Simulation summary

We ran rev-vdW-DF2 on ordered Ge0.5Si2.5N4 (No. 6) (biaxially strained by -1% in the (010) plane) and found that its theoretical smallest direct gap is 4.250 eV.
When SnCa2O4 (No. 55) (uniaxially strained by -1.5% along [001], zero transverse strain) is calculated with HSE06@PBE, the theoretical smallest direct gap is 4.444 eV. Experiment gives unstrained SnCa2O4 (Pbam) a band gap of 5.05 eV.
When Mo2SeTe3 (P3m1) is calculated with LDA, the theoretical smallest direct gap is 0.826 eV.
We ran PBE0 on zinc-blende BP (F-43m) (+1.2% biaxial strain in the (110) plane) and found that its theoretical smallest direct gap is 4.757 eV. When BP (F-43m) is measured, the smallest direct gap is 4.25 eV (film, photo- and electroreflectance).
When KYHf2O6 (I-42m) is calculated with HSE06@PBE, the theoretical smallest direct gap is 6.121 eV.
When beta-Ge3N4 (No. 176) (initial space group P63/m) is calculated with r2SCAN+D3(BJ), the theoretical smallest direct gap is 2.231 eV.
When ordered InGa0.5Al0.5O3 (No. 146) (ε_biax = +1.6% in the (0001) plane, all other strains zero) is calculated with WC, the theoretical smallest direct gap is 1.671 eV.
We ran GW (G0W0 from PBE) on rutile SnO2 (P42/mnm) (+1% biaxial strain in the (001) plane) and found that its theoretical smallest direct gap is 2.352 eV. Experimentally, unstrained SnO2 (tetragonal, P42/mnm) has a band gap of 3.6 eV.
When ε-FeSi is calculated with HSE06 (remark: doubtful: the step to a band edge, which was taken from another method's bands, may not hold here), the theoretical smallest direct gap is 1.446 eV. Experiment gives FeSi (P213) a smallest direct gap of 0.08 eV (single crystal, 4.2 K, infrared reflectivity and THz spectroscopy).
When cubic HfO2 is calculated with GW (G0W0 from PBE), the theoretical smallest direct gap is 5.094 eV. As measured, HfO2 (monoclinic, P21/c) has a smallest direct gap of 5.61 eV (powder, 300 K, diffuse reflectance).
When Na3H6AsO7 (R3) is calculated with PBE0, the theoretical smallest direct gap is 6.572 eV.
We ran HSE03 on wurtzite MgO (P63mc) (+2.25% biaxial strain in the (0001) plane, other dimensions held) and found that its theoretical smallest direct gap is 4.418 eV. As measured, unstrained MgO (rocksalt, Fm-3m) has a band gap of 7.67 eV (direct).
We ran HSE06 on Cs2GeCl3I3 (No. 160) (+1.5% [0001] uniaxial strain) and found that its theoretical smallest direct gap is 1.091 eV.
When Zn4RbAs3 (No. 123) (+1.6% [110] uniaxial strain) is calculated with TPSS (remark: doubtful: the gap is so narrow that the bands may be crossed or inverted), the theoretical smallest direct gap is 0.025 eV. Experimentally, unstrained Zn4RbAs3 (P4/mmm) has a band gap of 0.58 eV (polycrystal, Arrhenius fit of intrinsic resistivity above 595 K).
We ran HSE06@PBE on ordered Al0.75In0.25N (No. 221) and found that its theoretical smallest direct gap is 4.729 eV.
We ran HSE06 on a sheet of ZrS2 (+4% uniaxial strain along a shortest lattice vector) and found that its theoretical smallest direct gap is 2.360 eV.
We ran HSE06@PBE on ordered Ga0.5Al0.5N (No. 31) (biaxially strained by -0.8% in the (001) plane) and found that its theoretical smallest direct gap is 4.096 eV.
When ordered Al0.625In0.125Ga0.25P0.25As0.75 (No. 6) is calculated with HSE06@PBE, the theoretical smallest direct gap is 1.926 eV.
We ran GW (G0W0 from PBE) on PbGeSSe (No. 26) and found that its theoretical smallest direct gap is 1.090 eV.
When ordered W0.5Mo0.5O2 (No. 187) (+0.5% [1-100] uniaxial strain) is calculated with GW (G0W0 from PBEsol), the theoretical smallest direct gap is 2.046 eV.
When Zn3S2Te (No. 119) (biaxially strained by -3% in the (001) plane) is calculated with PW91, the theoretical smallest direct gap is 0.923 eV.
We ran PBEsol on Al5In2P2Sb5 (No. 8) (at the lattice parameters of In2Ga5P2Sb5) and found that its theoretical smallest direct gap is 0.398 eV.
When ordered AlSe0.75S0.25 (No. 156) is calculated with r2SCAN+D3(BJ), the theoretical smallest direct gap is 2.760 eV.
We ran LDA on Mg3ZnO4 (Pm-3m) and found that its theoretical smallest direct gap is 3.147 eV.